Calculations on the reaction P=O + H2O → P(OH)-OH of one molecule with one P=O bond in phosphosilicate glass with one P to eight Si (modelled as Si32P4O74) (at one 1.45 Å bond picked as typical, with the attacked P bonded to O at 1.45, O at 1.57, O at 1.57 and O at 1.58 Å, and the double bond's O to 1 P) with PBE0-D3(BJ) on r2SCAN+rVV10 geometries (remark: the glass is a bond-switching model) yield a calculated band gap at Γ of the host cell before the molecule is added of 7.93 eV, a calculated Γ–Γ gap of the periodic cell at the reactant-complex geometry of 7.24 eV, a calculated supercell bandgap at the Γ point in the transition state of 7.16 eV and a calculated Γ–Γ gap of the periodic cell in the product configuration of 7.86 eV.
Calculations on HfO₂ (polar orthorhombic Pca2₁) doped with Ca on 3.12% of the cation sublattice and charge-balanced by vacancies on 1.56% of O sites ((111) film, biaxial strain ε = -3%, one Hf₃₁CaO₆₃ quasirandom cell, lowest-lying unconstrained +P to −P path found, 32 f.u.) with r2SCAN+rVV10 (remark: not checked against measurements; the path passes a structure below both polar states) yield a ferroelectric switching barrier of 22.8 meV per formula unit.
With r2SCAN-D4//ωB97X-D3(BJ), we obtain for gaseous CoCl2(OH2) (name: aquadichlorocobalt) (remark: not checked against measurements; an electronic state is unsure) a VDE of the anion (dissociated into weakly bound fragments) of 3.08 eV.
Calculations on a free pair of neutral argon and scandium atoms (collision: head-on, energy: CM frame, electronic state: lowest found) with scalar-relativistic ωB97M-V (remark: not checked against measurements) yield a distance of closest approach at 1 eV of 2.285 Å, a distance of closest approach at 3 eV of 1.952 Å, a distance of closest approach at 10 eV of 1.621 Å, a distance of closest approach at 30 eV of 1.309 Å, a distance of closest approach at 100 eV of 0.967 Å and a distance of closest approach at 300 eV of 0.721 Å.
With HSE06 (partly with r2SCAN force constants) + T-matrix and Boltzmann transport, we obtain for a nickel atom occupying an indium lattice site in cubic In₂O₃ (1 × 10²⁰ cm⁻³ defects in the +1 charge state on S₆ indium sites, excluding phonon scattering by free carriers) (remark: the same calculation in r2SCAN missed its lab check on dopants that give free carriers; the defect's scattering is probably a little low; the change in the bonds probably reaches beyond the atoms calculated) a phonon thermal conductivity at room temperature with defect-induced force-constant changes but no mass difference of 12.1 W/mK.
With r2SCAN+rVV10//rev-vdW-DF2, we obtain for the reaction 2 Al(CH3)2Cl(g) + 1/3 [CuI]3(g) → Cu(s) + Al(CH3)2I(g) + Al(CH3)Cl2(g) + CH3(g) (remark: this method missed its lab check, putting depositions too far uphill) a ZPE-uncorrected reaction energy (electronic energies only) of 0.70 eV, a Gibbs free energy change at 200 °C for gaseous reactants and products each at 1 bar of 0.26 eV, a Gibbs free energy change at 300 °C for gaseous reactants and products each at 1 bar of 0.18 eV and a Gibbs free energy change at 400 °C for gaseous reactants and products each at 1 bar of 0.11 eV.
Calculations on a freestanding rutile-type TiO₂ (P42/mnm) nanosheet with (101) faces and a thickness of 6 cation layers (pristine surfaces, ε_biaxial = -2%) with PBEsol on r2SCAN+rVV10 geometries (remark: not checked against measurements) yield a surface formation energy (mean of both faces, relative to the equally strained crystal) of 1.15 J/m2 and a magnitude of the vacuum potential step across the slab of 0.00 eV.
Calculations on the (1 1 1) surface plane of Ir1 Si1 (No. 62) (outer planes as cut: Si/Ir/Ir/Si at depths of 0.0/0.8/1.1/1.9 Å, axes: 5.6 × 3.3 × 6.3 Å) with rev-vdW-DF2 (remark: not checked against measurements; the surface reconstructs far from this termination) yield a work function φ of 5.08 eV. In experiments on Ir1 Si1 (Pnma), the work function is 5.08 eV (photoemission in UHV).
Calculations on Pt7 Zn12 (No. 55) with RPBE//rev-vdW-DF2 (remark: not checked against measurements) yield a free energy of formation at 200 °C from harmonic phonons of -0.466 eV per atom, a free energy of formation at 300 °C from harmonic phonons of -0.463 eV per atom and a free energy of formation at 400 °C from harmonic phonons of -0.461 eV per atom.
Calculations on the protolytic elimination of HCl from RhCl(PF₃)₂ + N₂H₄ to form Rh(NH₂NH)(PF₃)₂ in the gas phase with transition-state theory with Eckart tunneling on r2SCAN-D4//ωB97X-D3(BJ) (remark: the same calculation in ωB97M-V missed its lab check on rates; overstated, as the saddle lies below the reactants; the pair may be trapped as a complex) yield a log10 k at 100 °C (high-pressure limit, k in cm³ molecule⁻¹ s⁻¹) of -9.4, a log10 k at 200 °C (high-pressure limit, k in cm³ molecule⁻¹ s⁻¹) of -9.6, a log10 k at 300 °C (high-pressure limit, k in cm³ molecule⁻¹ s⁻¹) of -10.4 and a log10 k at 400 °C (high-pressure limit, k in cm³ molecule⁻¹ s⁻¹) of -11.1.
Calculations on the gas-phase reaction TaHF4 → TaF3 + HF with transition-state theory on PBE0-D3(BJ) (remark: not checked against measurements; the saddle lies below the separated products) yield a common logarithm of the unimolecular rate coefficient in the high-pressure limit (s⁻¹), 200 °C of -16.1, a common logarithm of the unimolecular rate coefficient in the high-pressure limit (s⁻¹), 300 °C of -10.9 and a common logarithm of the unimolecular rate coefficient in the high-pressure limit (s⁻¹), 400 °C of -7.2.
With DFT (r2SCAN), we obtain for an extra Mo atom in hydrogenated amorphous silicon nitride (SiN:H) with 20% H (Fermi level at mid-gap) (remark: not checked against measurements; the glass is a bond-switching model; no lower charge was tried) an energetically favored charge state of 0.00 e.